Calculated properties

Task: estimate the PBEsol result for a 2D sheet of ordered In₀.₅Ga₀.₅Se.
Answer: lattice constant a 3.862 Å, mean distance to the nearest neighbour 2.554 Å, height between the outermost atoms 5.093 Å, shortest distance from Ga to its first shell of neighbours 2.499 Å and longest distance from Ga to its first shell of neighbours 2.606 Å

Q: What does PBEsol give for cubic Pb₂S₆ScTa in No. 225?
A: The lattice constant a is 9.676 Å, the density is 6.105 g/cm³ and the mean distance to the nearest neighbour is 2.599 Å.

Task: estimate the rev-vdW-DF2 result for h-BN (-0.5% biaxial strain in the (0001) plane).
Answer: lattice constant a 2.497 Å, lattice constant c 6.543 Å, density 2.332 g/cm³, mean distance to the nearest neighbour 1.442 Å, shortest distance from N to its first shell of neighbours 1.442 Å and longest distance from N to its first shell of neighbours 1.442 Å
Measurements on unstrained BN (h-BN, P63/mmc) find a density of 2.27 g/cm³. Measurements on unstrained BN (hexagonal (B12), P63/mmc) find a = 2.51, c = 6.7 Å.

Task: estimate the PBEsol result for orthorhombic ordered In₀.₅Ga₀.₂₅Al₀.₂₅As in No. 25.
Answer: lattice constant a 4.156 Å, lattice constant b 8.313 Å, lattice constant c 5.878 Å, density 5.119 g/cm³, mean distance to the nearest neighbour 2.513 Å and shortest distance from In to its first shell of neighbours 2.610 Å

Q: What does PBE+U give for orthorhombic Fe₆O₁₆Sr₄Te in No. 42?
A: The lattice constant a is 14.16 Å, the lattice constant b is 14.22 Å and the lattice constant c is 10.11 Å.

Q: What does PBEsol give for FeNiB2 in Amm2 (+1% biaxial strain in the (001) plane)?
A: The lattice constant a is 3.020 Å, the lattice constant b is 2.884 Å, the lattice constant c is 7.219 Å, the density is 7.192 g/cm³, the mean distance to the nearest neighbour is 1.948 Å and the shortest distance from Fe to its first shell of neighbours is 2.077 Å.

Task: estimate the PBEsol result for monoclinic Ge₃Ni₅Pt₃Si₅ in No. 6 (+1% biaxial strain in the (001) plane).
Answer: lattice constant a 5.388 Å, lattice constant b 3.512 Å, lattice constant c 11.54 Å, density 9.407 g/cm³, mean distance to the nearest neighbour 2.346 Å and shortest distance from Ni to its first shell of neighbours 2.241 Å

Q: What does PBEsol give for monoclinic MnPb₄S₂Te₃ in No. 12?
A: The lattice constant a is 13.48 Å, the lattice constant b is 6.141 Å, the lattice constant c is 9.461 Å, the density is 7.816 g/cm³, the mean distance to the nearest neighbour is 2.795 Å and the β of the conventional cell is 133.8 °.

Q: What does PBEsol give for 9R Li (-1% uniaxial strain along [0001])?
A: The lattice constant a is 3.045 Å, the lattice constant c is 22.38 Å, the density is 0.577 g/cm³, the mean distance to the nearest neighbour is 3.044 Å, the shortest distance from Li to its first shell of neighbours is 3.044 Å and the longest distance from Li to its first shell of neighbours is 3.046 Å.
Experiment gives unstrained Li (9-layer polytype, R-3m) a = 3.101, c = 22.765 Å (polycrystal, 20 K, neutron powder diffraction by Berliner et al.). Experiment gives unstrained Li (bcc, Im-3m) a density of 0.53 g/cm³ (293 K).

Q: What does PBEsol give for monoclinic NbO₅Ta in No. 6 (-2% biaxial strain in the (001) plane)?
A: The lattice constant a is 3.764 Å, the lattice constant b is 3.777 Å, the lattice constant c is 6.865 Å, the density is 6.270 g/cm³, the mean distance to the nearest neighbour is 1.896 Å and the shortest distance from O to its first shell of neighbours is 1.867 Å.

Q: What does PBE give for tetragonal ordered Hf₀.₅Zr₀.₅CuSi₂ in No. 99 (+2% biaxial strain in the (001) plane)?
A: The lattice constant a is 3.774 Å, the lattice constant c is 8.873 Å, the density is 6.691 g/cm³, the mean distance to the nearest neighbour is 2.580 Å, the shortest distance from Hf to its first shell of neighbours is 2.781 Å and the longest distance from Hf to its first shell of neighbours is 2.988 Å.

Task: estimate the PBEsol result for GaAl2F9 in P4/mmm (-1.5% uniaxial strain along [110]).
Answer: lattice constant a 3.699 Å, lattice constant c 11.07 Å, density 3.232 g/cm³, mean distance to the nearest neighbour 1.831 Å, shortest distance from Ga to its first shell of neighbours 1.849 Å and longest distance from Ga to its first shell of neighbours 1.926 Å

Q: What does PBEsol give for orthorhombic AlCu₆Sn in No. 25?
A: The lattice constant a is 4.239 Å, the lattice constant b is 5.317 Å, the lattice constant c is 4.589 Å, the density is 8.461 g/cm³ and the mean distance to the nearest neighbour is 2.559 Å.

Q: What does PBEsol give for trigonal C₅Si₇ in No. 156?
A: The lattice constant a is 3.124 Å, the lattice constant c is 16.57 Å, the density is 3.043 g/cm³, the mean distance to the nearest neighbour is 1.853 Å, the shortest distance from Si to its first shell of neighbours is 1.880 Å and the longest distance from Si to its first shell of neighbours is 1.924 Å.

Q: What does r²SCAN give for a 2D sheet of Bi₂PbTe₄?
A: The lattice constant a is 4.458 Å, the mean distance to the nearest neighbour is 3.142 Å and the height between the outermost atoms is 11.36 Å.

Task: estimate the PBE+D3(BJ) result for trigonal MoS₂Se₂V in No. 156 (-1.5% biaxial strain in the (0001) plane).
Answer: lattice constant a 3.166 Å, lattice constant c 12.21 Å, density 5.779 g/cm³, mean distance to the nearest neighbour 2.405 Å, shortest distance from S to its first shell of neighbours 2.326 Å and longest distance from S to its first shell of neighbours 2.392 Å